Calculated properties

Crystal, Space group, Case, Theory, Remark, Result, experiment
Ga2Al2AsSb3, No. 6, "neutral Sb on the As site (Sb_As) (next to 1 Al and 3 Ga), 32-site supercell, all Δμ = 0 relative to the elemental phases", DFT (r2SCAN), -, E_f 0.4 eV, -
ordered InAs0.25Sb0.75, No. 2, -, AM05, -, density of states within about 0.4 eV of the Fermi energy 0.553 states/eV per atom, -
HgZn3STe3, No. 156, "(11-20) slab, d_slab = 6.4 Å", hybrid DFT (HSE06), -, ionization potential 5.9 eV, -
CsMgAgS2, Cmme, "neutral S-on-Ag antisite, 30-atom cell", DFT (r2SCAN), -, average outward breathing displacement of the defect's nearest neighbours 0.101 Å; maximum atomic displacement in the host lattice 0.186 Å, -
Sc4TiIn5, No. 123, "(110) slab, d_slab = 4.4 Å", DFT (r2SCAN), -, surface energy σ 1.0 J m-2, -
MgOsO4, No. 65, "(010) slab, d_slab = 13.0 Å", DFT (PBEsol), -, surface energy σ 0.7 J m-2, -
Zr3W3Al2C4, No. 156, "Nb replacing Zr (Nb_Zr) (site 2 of 3), site fraction 1/12", hybrid DFT (HSE06), -, density of states within about 0.4 eV of the Fermi energy 0.324 states/eV per atom, -
Sn2AsTe, No. 164, -, N12, -, density of states within about 0.4 eV of the Fermi energy 0.476 states/eV per atom, -
TaMnIr2, P4/mmm, "Hf substituting for Ta, 1 in 8", MACE-MPA-0 (machine-learned potential), -, ΔE_sub -0.6 eV, -
KNi2Sb2P2, Immm, -, DFT-LDA, -, density of states within about 0.4 eV of the Fermi energy 0.440 states/eV per atom, -
HfTiCu2Ge4, No. 99, -, AM05, -, density of states within about 0.4 eV of the Fermi energy 0.409 states/eV per atom, -
potassium permanganate (KMnO4), No. 62, -, DFT (PBEsol), -, volume per atom 16 Å³ per atom, volume = 16.20 Å³/atom (diffraction)
B-type Sc2O3, C2/m, "Ti substituting for Sc (site 2 of 3), 1 in 18", DFT (PBEsol), -, ΔE_sub 2.1 eV, -
Rh2ZnB, No. 11, "neutral Rh on the Zn site (Rh_Zn), 32-site supercell, all Δμ = 0 relative to the elemental phases", r²SCAN+SOC, doubtful: it includes the strain energy of another functional's geometry, E_f 1.4 eV, -
CoCu4, -, "slab model of the (0001) surface, film thickness ~10 Å, {111}-oriented with respect to the parent cubic axes, Fe in place of the outermost Cu", hybrid DFT (HSE06), -, net magnetic moment μ 1.6 μ_B/atom, -
μ-Ta6Ni7, -, -, r²SCAN+rVV10, -, volume per atom 13 Å³ per atom, -